Simulation summary

* Ti5MgN6 (C2/m): SevenNet-0 (machine-learned potential) atomic volume 10 Å³/atom
* Ga4AlInPAs5 (Cm): DFT (PBEsol) atomic volume 23 Å³/atom
* Al (P4_132): EAM (force field) atomic volume 17 Å³/atom; vs experimental value: Al (Fm-3m): volume 16.41 Å³/atom (diffraction)
* Ga4Ru2CoFe (I4mm): DFT (PBEsol) atomic volume 13 Å³/atom
* Au3Na2KAs2 (R-3m): DFT (PBEsol) atomic volume 23 Å³/atom
* GaNiZr4 (I422): r²SCAN+rVV10 atomic volume 19 Å³/atom
* MoNb2Si2 (P4/mbm): DFT (r2SCAN) atomic volume 15 Å³/atom
* VWMoSe6 (Cm): r²SCAN+D3(BJ) atomic volume 20 Å³/atom
* Al3PdRh2Zr3 (P-62m): DFT (LDA) atomic volume 17 Å³/atom
* Mn2SrC2 (I4/mmm): DFT (PBEsol) (remark: doubtful: it relaxed to a cell whose proportions differ from the given one's by over 8%) atomic volume 13 Å³/atom
* GaIn2Rh2La3 (Amm2): vdW-DF3-opt1 atomic volume 24 Å³/atom
* CdZn3Zr8O2 (P1): DFT (PBEsol) atomic volume 18 Å³/atom
* Cu3Ag5 (Pmm2): DFT (PBEsol) atomic volume 15 Å³/atom
* InAl3P3As (Cm): PET-MAD-S 1.6 (machine-learned potential) atomic volume 22 Å³/atom
* Rh4UYB4C2 (Cmmm): PET-OMat-S (machine-learned potential) atomic volume 12 Å³/atom
* TiSrF6 (R-3m): DFT (PBEsol) atomic volume 13 Å³/atom
* MoIr6Ga (P4/mmm): hybrid DFT (HSE06) atomic volume 14 Å³/atom
* SnAl2Si3O11 (P1): r²SCAN+D3(BJ) atomic volume 13 Å³/atom
* ZnSiO3 (Pnc2): SevenNet-l3i5+D3(BJ) (machine-learned potential) atomic volume 9 Å³/atom; vs experimental value: ZnSiO3 (C2/c): volume 11.05 Å³/atom (diffraction)
* Y2LaO4I (P4/mmm): hybrid DFT (HSE06) atomic volume 19 Å³/atom
* AlB2 (P6/mmm): SevenNet-0 (machine-learned potential) atomic volume 9 Å³/atom
* Pt3Co4 (I4/mmm): DFT (PBEsol) atomic volume 13 Å³/atom
* PtB (I4/mmm): PET-MAD-S 1.6 (machine-learned potential) atomic volume 14 Å³/atom; vs experimental value: PtB (P63/mmc): volume 9.91 Å³/atom (diffraction)
* Hg3Pb2SnCa3O6Cl6 (Cm): DFT (r2SCAN) atomic volume 21 Å³/atom
* InNbO4 (P2/c): DFT (PBEsol) atomic volume 12 Å³/atom; vs experimental value: volume 11.96 Å³/atom (diffraction)
* Sb2ScBiSe3Te3 (Pm): HSE06+D3 atomic volume 30 Å³/atom
* SnGaCu2La (P4/nmm): r²SCAN+SOC atomic volume 20 Å³/atom
* TaNb2W4Cr (C2/m): PET-OMat-S (machine-learned potential) atomic volume 16 Å³/atom
* Al2Ga2PSb3 (Pmm2): PET-OMat-S (machine-learned potential) atomic volume 28 Å³/atom
* GaSb (Cmc2_1): PET-OMat-S (machine-learned potential) atomic volume 30 Å³/atom
* In4Ir5Fe (P4/mmm): DFT (PBEsol) atomic volume 16 Å³/atom
* CrB (Cmcm): DFT (r2SCAN) atomic volume 8 Å³/atom; vs experimental value: volume 8.50 Å³/atom (diffraction)